Computed values

| Crystal | Symmetry | Case | lab value | Functional | Remark | Result |
|---|---|---|---|---|---|---|
| Ge4SeS3 | Pm | - | - | r2SCAN meta-GGA | - | hole mass (harmonic mean over directions) 0.467 m_e |
| Sr2BiTaO6 | R-3 | - | - | DFT (PBEsol) | - | static permittivity 122.2 |
| TiPSe3 | - | sheet, on the lattice of TiPS3 | - | DFT (PBEsol) | doubtful | net moment 0.14 μB per atom |
| delta-MoN | P63mc | +1% biaxial strain in the (0001) plane | unstrained MoN (P63mc): volume 10.01 Å³/atom (diffraction) | MACE-MPA-0 (machine-learned potential) | - | volume 10.1 Å³ per atom |
| 1T-niobium(IV) selenide | - | ε_biax = -1.5% in the (0001) plane | - | PBE+D3(BJ) | - | density of states within about 0.2 eV of the Fermi level 0.517 states/eV per atom; mean Fermi velocity 5.529 10⁵ m/s; energy relative to the unstrained cell 5.404 meV/atom; mean in-plane stress, positive in tension -2.788 GPa |
| scandium orthotantalate (ScTaO4) | P21 | - | - | r2SCAN meta-GGA | - | mean electron mass 2.14 electron masses |
| LuBiAl2O6 | R3 | - | - | DFT (PBE) | - | mean electron mass 0.46 electron masses |
| CSi9 | Cm | -3.6% [001] uniaxial strain | - | GFN1-xTB (tight binding) | - | volume 19.0 Å³ per atom |
| CdCo3O4 | P3m1 | - | - | PW91 | not the ground state | calculated band gap 0.00 eV |
| Y3InGa3AlN8 | Pm | - | - | DFT (PBE) | - | volume 14.5 Å³ per atom |
| AgNiSi2O6 | C2/c | - | - | PBE+U | - | net moment 0.00 μB per atom |
| InB3P4 | Amm2 | - | - | DFT-LDA | - | density of states within about 0.4 eV of the Fermi level 0.100 states/eV per atom |
| SnGeSe2 | Pmc21 | - | - | DFT-LDA | - | hole mass (harmonic mean over directions) 0.375 m_e |
| Pb4Se3Te | Imm2 | - | - | DFT-LDA | - | energy of formation -0.33 eV per atom |
| HfTiB4 | P6/mmm | +2.4% [0001] uniaxial strain | - | LAK | - | volume 9.5 Å³ per atom |
| CoAg2Cu | P-6m2 | - | - | DFT (PBE) | - | mean Fermi velocity 4.517 10⁵ m/s; spin polarisation near the Fermi level -54.12 %; largest spin moment on one atom 1.815 μB |
| zirconium dialuminide (ZrAl2) | Fd-3m | - | ZrAl2 (C14 Laves, MgZn2 type (hP12), P63/mmc): formation enthalpy -168.9 kJ/mol, or -0.5835 eV/atom (298 K, solution calorimetry in liquid Al) | DFT (PBEsol) | - | energy of formation -0.55 eV per atom |
| Fe5AgF12 | Cmmm | - | - | r2SCAN meta-GGA | - | largest spin moment on one atom 3.920 μB |
| ZnHgSSe | R3m | - | - | DFT (PBEsol) | - | lattice constant a 4.072 Å; lattice constant c 19.95 Å; density 6.556 g/cm³; mean distance to the nearest neighbour 2.405 Å; shortest distance from Zn to its first shell of neighbours 2.307 Å; longest distance from Zn to its first shell of neighbours 2.472 Å |
| HfTi3O8 | C2/m | - | - | r2SCAN meta-GGA | - | calculated band gap 2.36 eV |
| SrFe2GeO6 | P4/mmm | at 2 GPa | - | r2SCAN meta-GGA | - | density of states within about 0.2 eV of the Fermi level 0.167 states/eV per atom; spin polarisation near the Fermi level -16.23 %; largest spin moment on one atom 2.977 μB |
| InGa2Bi3 | P3m1 | ε_biax = +0.8% in the (0001) plane | - | DFT (PBEsol) | - | volume 34.1 Å³ per atom |
| niobium monophosphide (NbP) | I41md | - | - | DFT-LDA | - | volume 15.5 Å³ per atom |
| cadmium difluoride (CdF2) | P42/mnm | - | CdF2 (Fm-3m): electron mass 0.4 m_e | DFT (PBEsol) | - | mean electron mass 0.42 electron masses |
| Ag2In | Cm | ε_biax = -2.4% in the (001) plane | - | r2SCAN meta-GGA | - | lattice constant a 14.12 Å; lattice constant b 3.076 Å; lattice constant c 5.193 Å; density 9.786 g/cm³; mean distance to the nearest neighbour 2.878 Å; shortest distance from In to its first shell of neighbours 2.867 Å |
| SrAl2SnO6 | R32 | - | - | DFT (PBEsol) | - | calculated band gap 0.63 eV |
| MgZnO2 | Cm | - | - | DFT (PBEsol) | doubtful | hole mass (harmonic mean over directions) 0.893 m_e |
| HfNbAs4 | Cm | - | - | MS2 | - | density of states within about 0.2 eV of the Fermi level 0.325 states/eV per atom |
| Ge4SSe2Te | Pm | - | - | DFT-LDA | doubtful: the k-points may have missed a band edge, or a crossing of bands | mean electron mass 0.27 electron masses |
| W2MoGeSi5 | Cm | -1% [010] uniaxial strain | - | DFT (PBE) | - | lattice constant a 12.16 Å; lattice constant b 4.546 Å; lattice constant c 4.588 Å; density 9.019 g/cm³; mean distance to the nearest neighbour 2.611 Å; shortest distance from Mo to its first shell of neighbours 2.614 Å |
| fluorite-type mercury difluoride | - | - | - | PET-OMAD-S (machine-learned potential) | without LO-TO splitting | top optical phonon 230 cm⁻¹ |
| YSc2Ga3N6 | P3m1 | - | - | DFT (PBEsol) | - | lattice constant a 3.152 Å; lattice constant c 15.08 Å; density 6.041 g/cm³; mean distance to the nearest neighbour 2.191 Å; shortest distance from Sc to its first shell of neighbours 2.210 Å; longest distance from Sc to its first shell of neighbours 2.240 Å |